{"formula": "Cl3NSr3", "sg": "Pm-3m", "xc": "DFT-r2SCAN", "electronic permittivity by r2SCAN": 4.14}
{"formula": "CsLiSO4", "sg": "F-43m", "xc": "DFT-r2SCAN", "electronic permittivity by r2SCAN": 2.27}
{"formula": "Cl3LuSc", "sg": "C2/m", "xc": "DFT-r2SCAN", "electronic permittivity by r2SCAN": 6.79}
{"formula": "Li2S4SiZn", "sg": "Pc", "xc": "DFT-r2SCAN", "electronic permittivity by r2SCAN": 4.38}
{"formula": "WZ aluminum arsenide", "lab value": "AlAs (F-43m): electronic permittivity = 8.5", "xc": "DFT-r2SCAN", "electronic permittivity by r2SCAN": 8.20}
{"formula": "RaSr2I6", "sg": "P-31m", "xc": "DFT-r2SCAN", "electronic permittivity by r2SCAN": 3.20}
{"formula": "K2Ti2O5", "sg": "C2/m", "xc": "DFT-r2SCAN", "electronic permittivity by r2SCAN": 3.34}
{"formula": "half-Heusler CdLiP", "xc": "DFT-r2SCAN", "electronic permittivity by r2SCAN": 9.23}
{"formula": "Rb3KNa2P2", "sg": "P-3m1", "xc": "DFT-r2SCAN", "electronic permittivity by r2SCAN": 5.80}
{"formula": "MgF2·5H2O", "sg": "P-1", "xc": "DFT-r2SCAN", "electronic permittivity by r2SCAN": 2.08}
{"formula": "GeS2 (germanium disulfide)", "sg": "P4_2/nmc", "xc": "DFT-r2SCAN", "electronic permittivity by r2SCAN": 5.63}
{"formula": "Ni2Zr3S6", "sg": "R3", "xc": "DFT-r2SCAN", "electronic permittivity by r2SCAN": 17.28}
{"formula": "Cu3PS3Se", "sg": "Pc", "xc": "DFT-r2SCAN", "electronic permittivity by r2SCAN": 9.28}
{"formula": "CsPO3 (cesium metaphosphate)", "sg": "Pnma", "xc": "DFT-r2SCAN", "electronic permittivity by r2SCAN": 2.31}
{"formula": "KO2Sb", "sg": "C2/c", "xc": "DFT-r2SCAN", "electronic permittivity by r2SCAN": 3.66}
{"formula": "KAlH4 (potassium alanate)", "sg": "I4_1/a", "xc": "DFT-r2SCAN", "electronic permittivity by r2SCAN": 2.61}
{"formula": "AsCdK", "sg": "P6_3/mmc", "xc": "DFT-r2SCAN", "electronic permittivity by r2SCAN": 12.05}
{"formula": "Cl2Cs2I2Pb", "sg": "I4/mmm", "xc": "DFT-r2SCAN", "electronic permittivity by r2SCAN": 3.50}
{"formula": "Cs2NiPt2Se4", "sg": "Fmmm", "xc": "DFT-r2SCAN", "electronic permittivity by r2SCAN": 6.58}
{"formula": "BiB3O6", "sg": "C2", "lab value": "electronic permittivity = 2.9 (monoclinic, single crystal, along b, 300 K, polarized IR reflectivity)", "xc": "DFT-r2SCAN", "electronic permittivity by r2SCAN": 3.45}
{"formula": "BaCuSe4V", "sg": "I-4", "xc": "DFT-r2SCAN", "electronic permittivity by r2SCAN": 8.71}
{"formula": "SrSO4·H2O", "sg": "P3_2", "xc": "DFT-r2SCAN", "electronic permittivity by r2SCAN": 2.51}
{"formula": "B3GeNa", "sg": "Cmcm", "xc": "DFT-r2SCAN", "electronic permittivity by r2SCAN": 8.64}
{"formula": "SrNb2O6 (strontium metaniobate)", "sg": "P6_3/mcm", "xc": "DFT-r2SCAN", "electronic permittivity by r2SCAN": 4.10}